{"formula": "trigonal Pb2SSe", "sg": "P3m1", "measured": "PbS0.5Se0.5 (alloy, Fm-3m): band gap = 0.33 eV (300 K)", "xc": "DFT (PBEsol)", "computed smallest direct gap [eV]": 1.054}
{"formula": "rhombohedral HfSiC2", "sg": "R3m", "xc": "DFT (PBE)", "remark": "doubtful", "mean electron mass [m_e]": 0.44}
{"formula": "WMoO6", "sg": "Pmn21", "xc": "HSE06@PBE", "computed smallest direct gap [eV]": 3.685}
{"formula": "rhombohedral Ni4AuCuSn2", "sg": "R-3m", "xc": "DFT-LDA", "remark": "doubtful: it includes the strain energy of another functional's geometry", "energy of formation [eV/atom]": -0.1}
{"formula": "tetragonal CaPd2As2", "sg": "I4/mmm", "case": "(100) surface plane, 6.5-Å-thick slab", "xc": "DFT (PBE)", "surface energy [J/m2]": 0.8}
{"formula": "AuAg3", "sg": "R-3m", "case": "(11-20) surface, 5.9 Å film", "xc": "DFT (PBE)", "mean distance to the nearest neighbour [Å]": 2.815, "distance between the film's outermost nuclei [Å]": 4.262, "shortest distance between two atoms [Å]": 2.775}
{"formula": "tetragonal Zr3TiN4", "sg": "P4/mmm", "case": "neutral Zr vacancy (site 2 of 2), 32-atom simulation cell, +0.75% equibiaxial strain parallel to (001)", "xc": "DFT (PBE)", "density of states within about 0.4 eV of the Fermi level [states/eV per atom]": 0.310}
{"formula": "zinc-blende SiGe", "case": "(110) surface plane, 15.8 Å film with H-terminated surfaces", "xc": "HSE06 hybrid DFT", "electron affinity [eV]": 3.3}
{"formula": "monoclinic In6AlP2As5", "sg": "Cm", "case": "Pb on the In site (site 1 of 6), 8.33% Pb substitution", "xc": "DFT (PBEsol)", "computed gap between filled and empty levels [eV]": 0.000}
{"formula": "trigonal CoFe", "sg": "P-3m1", "case": "Ni on the Co site, 25% Ni doping, +1.5% biaxial strain in the (0001) plane", "xc": "DFT (PBEsol)", "remark": "not the ground state", "lattice constant a [Å]": 2.485}
{"formula": "rock-salt CaS", "sg": "Fm-3m", "case": "(110) surface, 10.0 Å film", "xc": "DFT (PBE)", "electron affinity [eV]": 2.1}
{"formula": "monoclinic chromium(II) fluoride", "sg": "P21/c", "case": "(001) surface plane, 11.8-Å-thick slab", "xc": "DFT (PBE)", "net moment [μB/atom]": 1.3}